Computed values

At the DFT-r2SCAN level, tetragonal Pd$_2$Ni (I4/mmm) (spins ferromagnetic) shows a net spin moment of 0.53 μB per atom.

According to DFT-HSE06, tetragonal manganese aluminum (P4/mmm) (spins up-up-down) has a net spin moment of 0.44 μB per atom.

At the DFT-PBEsol level, MnFe8Pd2Ni (Pmm2) (+1.2% uniaxial strain along [001]) (remark: doubtful) shows a net spin moment of 1.33 μB per atom.

According to PBEsol+SOC, YZrCo2 (P4/mmm) (remark: doubtful) has a net spin moment of 0.22 μB per atom.

At the mBEEF level, tetragonal Na$_2$MnSiSe$_4$ (P$\bar{4}$) shows a net spin moment of 0.00 μB per atom.

According to DFT-r2SCAN, tetragonal PuPd$_2$Si$_2$ (I4/mmm) (+1.6% biaxial strain in the (110) plane) has a net spin moment of 0.00 μB per atom.

According to DFT-PBEsol, FeCuNi3 (Imm2) has a net spin moment of 0.83 μB per atom.

According to AM05+SOC, tetragonal MnFe$_2$Sn (P4/mmm) has a net spin moment of 0.32 μB per atom. As measured, MnFe2Sn (P63/mmc) has a saturation moment per atom of 1.468 μB (polycrystal, 10 K).

At the DFT-r2SCAN level, CoCu11 (C2/m) (+4.5% biaxial strain in the (010) plane) shows a net spin moment of 0.16 μB per atom.

At the DFT (LDA) level, orthorhombic Fe$_3$C$_2$ (Cmcm) shows a net spin moment of 0.74 μB per atom.

At the PBEsol+SOC level, trigonal Fe$_2$Pt (P$\bar{3}$m1) (at 10 GPa) shows a net spin moment of 1.97 μB per atom.

According to SOGGA, Co2PtCu (Pmmm) has a net spin moment of 0.95 μB per atom.

At the AM05 level, orthorhombic VRuCoAg (Pmmm) shows a net spin moment of 0.20 μB per atom.

At the rev-vdW-DF2 level, tetragonal UPt$_2$In (I4/mmm) (+3% biaxial strain in the (001) plane, other dimensions held) shows a net spin moment of 0.00 μB per atom.

According to optB86b-vdW, monoclinic SiMnSe$_4$ (C2/m) (-0.5% biaxial strain in the (100) plane) has a net spin moment of 0.47 μB per atom.

At the TM level, hexagonal Mg$_6$MnAs$_2$ (P$\bar{6}$2m) (+1.5% uniaxial strain along [0001]) shows a net spin moment of 0.43 μB per atom.

According to DFT (LDA), tetragonal Fe$_5$Ir$_4$ (I4/mmm) (+3.6% shear strain between [110] and [001]) (remark: not the ground state) has a net spin moment of 0.67 μB per atom.

At the DFT-HSE06 level, orthorhombic Eu$_2$SnSeTe$_2$ (Imm2) shows a net spin moment of 2.33 μB per atom.

At the DFT (LDA) level, trigonal lithium hexafluoromolybdate(IV) (P312) (-1% biaxial strain in the (0001) plane) shows a net spin moment of 0.22 μB per atom.

At the vdW-DF-cx level, rhombohedral Sc$_4$PtCo$_2$Ga (R$\bar{3}$m) shows a net spin moment of 0.14 μB per atom.

At the DFT-r2SCAN level, tetragonal Cs$_2$NiCl$_5$ (P4/mmm) shows a net spin moment of 0.00 μB per atom.

According to MS-PBEl, trigonal CoNiCl$_6$ (P$\bar{3}$1m) has a net spin moment of 0.12 μB per atom.

According to DFT-PBEsol, alpha-Sr$_2$CrO$_4$ (I4/mmm) (spins 120° spiral) has a net spin moment of 0.00 μB per atom.

According to DFT-r2SCAN, trigonal Co$_7$Ni$_2$Cu (P3m1) (-1.2% uniaxial strain along [0001]) has a net spin moment of 1.39 μB per atom.